crystal  symmetry  system  lab value  functional  remark  electron affinity [eV]
SiO2  -  (110) film, about 11 Å thick  -  PBE  -  3.60
WSeTe  -  2D form  -  HSE06  doubtful  3.68
Ge$_2$SSe  -  2D form  -  SCAN  -  3.36
KAlF$_4$  -  (100)-oriented slab, about 7 Å thick (on the ordered crystal's own axes), with H for the outermost F  -  PBE  -  1.62
Sn$_3$S$_2$Se$_4$  No. 8  2D form, 1 layer  -  optB86b-vdW  doubtful  5.28
In2AlPSb2  Cm  (010) surface, 4.4 Å film  -  PBE+D3(BJ)  -  3.59
(110) GaSb-I surface  -  11.0 Å film  electron affinity = 4.06 eV (single crystal, (110) face, photoelectric threshold minus gap)  r2SCAN+D4  -  3.99
MgZnO2  R-3m  (10-10) surface, 4.4 Å film  -  HSE06@PBE  -  3.10
GaAl4PAs4  R3m  (11-20) surface, 4.0 Å film  -  PBEsol+D3(BJ)-ATM  -  3.84
(001) Sr$_2$PdO$_3$ surface  No. 71  19.1 Å film  -  PBEsol  -  2.62
(010) MgSnO$_2$ surface  No. 11  3.6 Å film  -  PBEsol  -  3.02
Zn$_2$PCl  -  2D form  -  HSE06@PBE  doubtful  3.61
(11-20) CdZnSe$_2$ surface  No. 160  8.3 Å film  -  PBE  -  4.07
6H-CdI$_2$  No. 164  2D form, 4 layers  -  HSE06  -  3.75
(110) InAlN$_2$ surface  No. 122  6.6 Å film  -  PBEsol  -  4.33
(11-20) In$_3$NP$_2$ surface  No. 156  5.9 Å film  -  PBEsol  -  4.50
WMo2S6  Cm  sheet, 2 layers  -  PW91  doubtful  4.25
(110) rock-salt RbH surface  -  16.8 Å film  -  PBE+D4  -  0.75
Sb$_2$S$_3$  No. 62  2D form, 2 layers  -  PBE+D3  -  3.99
Bi$_3$SbTe$_6$  No. 6  2D form, 1 layer  -  LDA  -  4.64
Li4SrN2  I41/amd  (110) surface, 5.4 Å film  -  vdW-DF-cx  -  2.34
PbI2  -  sheet  -  PBEsol  -  3.74
MoSeTe  No. 164  2D form, 2 layers  -  r2SCAN+D3(BJ)  -  4.41
In3GaTe4  I-42m  (100) surface, 8.2 Å film  -  r²SCAN  -  4.46
(11-20) SnGe$_2$Se$_3$ surface  No. 156  6.0 Å film  -  PBEsol  -  4.20
(11-20) SnGeSi$_4$ surface  No. 156  4.0 Å film, hydrogen-capped  -  LDA  -  3.24
(11-20) LiCaGaAs$_2$ surface  No. 156  8.3 Å film  -  LDA  -  3.75
(100) ScGaO$_3$ surface  No. 12  12.5 Å film  -  LDA  -  3.43
In2AlNP2  P3m1  (11-20) surface, 3.8 Å film  -  HSE06  -  3.38
GaNaTe2(101) slab  I4/mcm  10.4 Å film  -  PBEsol  -  4.02
monoclinic InSe  -  2D form, 4 layers  InSe (layered, R3m): electron affinity = 4.45 eV (few layers)  PBE+D3(BJ)  -  4.15
(110) GeSiO$_4$ surface  No. 20  5.1 Å film  -  LDA  -  4.68